[DFT-PBEsol] BaSr3Mg2P4 (space group Cm): bulk modulus = 45 GPa
[PET-MAD-S 1.6 (machine-learned potential)] Al2Ga2InSb5 (space group I-4m2): bulk modulus = 48 GPa
[sX-LDA] SnBi2S2Te2 (space group R3m) (remark: doubtful: the gap is so narrow that the bands may be crossed or inverted): calculated smallest direct gap = 0.210 eV
[DFT-PBEsol] SnAg3 (space group Pmm2): volume = 18.4 Å³/atom; vs measured: SnAg3 (Pmmn): volume = 18.49 Å³/atom (diffraction)
[DFT-r2SCAN] Zr2S (space group P6_3/mmc): lowest optical phonon at the zone centre (negative if imaginary) = 85.33 cm⁻¹
[WC] PtIr5 (space group Cmmm): density of states within about 0.2 eV of the Fermi level = 1.039 states/eV per atom
[DFT (LDA)] InPdBa (space group P-6m2) (remark: without LO-TO splitting): highest zone-center phonon frequency = 168 cm-1
[DFT-HSE06] PtMn2B2 (space group Cmmm): volume = 11.3 Å³/atom
[DFT-r2SCAN] Cu2KRbSe2 (space group P-3m1): density = 4.518 g/cm³, mean distance to the nearest neighbour = 2.762 Å, lattice constant a = 4.172 Å, lattice constant c = 9.985 Å, mean distance from the Cu site to its 3 nearest neighbours = 2.409 Å
[DFT-r2SCAN] Mo5Ta3 (space group Im-3m), at the lattice parameters of V3Mo5: density of states within about 0.2 eV of the Fermi level = 0.434 states/eV per atom
[rVV10] Sn3GeO4 (space group P1): formation energy = -1.40 eV/atom
[DFT-PBEsol] SnNiIn (space group P4/nmm): resistivity times mean free path, ρλ (in the basal plane) = 11.57 10⁻¹⁶ Ω m², resistivity times mean free path, ρλ (along c) = 17.46 10⁻¹⁶ Ω m², Poisson's ratio (Hill average) = 0.291, longitudinal speed of sound in a polycrystal = 4.146 km/s, transverse speed of sound in a polycrystal = 2.253 km/s, elastic Debye temperature = 280.1 K
[DFT (LDA)] CsYIn2Br6 (space group R3) (remark: doubtful: it relaxed to a cell whose proportions differ from the given one's by over 8%): hole mass (harmonic mean over directions) = 1.185 m_e
[DFT (LDA)] Ir3Cr (space group Pm-3m), (110) in-plane biaxial strain of +0.75%: volume = 13.5 Å³/atom
[r²SCAN+D3(BJ)] chalcopyrite MgSiP2 (space group I-42d), uniaxial strain ε = +2% along [110]: mean electronic relative permittivity = 7.755, long-wavelength refractive index (mean over directions) = 2.785; vs measured: unstrained MgSiP2 (I-42d): electronic permittivity = 7.423 (single crystal, in the basal plane, ellipsometry)
[r²SCAN+rVV10] SnRu4N2O (space group P-6m2): density of states within about 0.2 eV of the Fermi level = 0.844 states/eV per atom
[SCAN+rVV10] CrBiO3 (space group R-3c) (remark: not the ground state): hole mass (harmonic mean over directions) = 1.593 m_e, largest spin moment on one atom = 2.778 μB; vs measured: CrBiO3 (C2/c): ordered moment = 2.55 μB (for Cr, by neutron diffraction)
[DFT-HSE06] Bi2Hg2RbCs (space group P4mm) (remark: without LO-TO splitting): highest zone-center phonon frequency = 91 cm-1
[PET-MAD-S 1.6 (machine-learned potential)] AgYS2 (space group P-42_1m): shear modulus (Hill average) = 33.10 GPa, Young's modulus (Hill average) = 85.85 GPa, elastic constant C11 = 111.1 GPa, elastic constant C12 = 56.84 GPa, elastic constant C13 = 48.82 GPa, elastic constant C33 = 103.7 GPa
[DFT (LDA)] Pt2Mo5Ta (space group P-4m2) (remark: doubtful: it includes the strain energy of another functional's geometry): formation energy = -0.18 eV/atom
[DFT-PBEsol] Zn4MgS3Te2 (space group I-4m2): mean electron effective mass = 0.15 m_e
[SOGGA11] SnGeTiO6 (space group P312): volume = 10.7 Å³/atom
[DFT (LDA)] rock-salt GaN, uniaxial strain ε = -1% along [001]: calculated band gap = 0.53 eV; vs measured: unstrained GaN (adamantine): band gap = 3.4 eV (300 K)
[DFT-r2SCAN] Cr2NbTa3 (space group P4/mmm), at the lattice parameters of Ta3NbMo2: lowest optical phonon at the zone centre (negative if imaginary) = 36.36 cm⁻¹